DFT results

cubic ZrN, ε_biax = -1.5% in the (001) plane; PET-MAD-S 1.6 (machine-learned potential); volume 11.9 Å³ per atom; vs lab value: unstrained ZrN (Fm-3m): volume 11.99 Å³/atom (diffraction)
cubic Cs2PbF6 in Fm-3m, No. 225, at a pressure of 1 GPa; DFT (r2SCAN); volume 20.6 Å³ per atom
triclinic ordered Sn0.5Ge0.5S1.5Se0.5 in P1, No. 1, +3% (001) biaxial strain, out-of-plane dimension fixed; HSE06@PBE; calculated smallest direct gap 2.939 eV
rhombohedral Y6TeO12 in R-3, No. 148; DFT (r2SCAN); calculated smallest direct gap 3.313 eV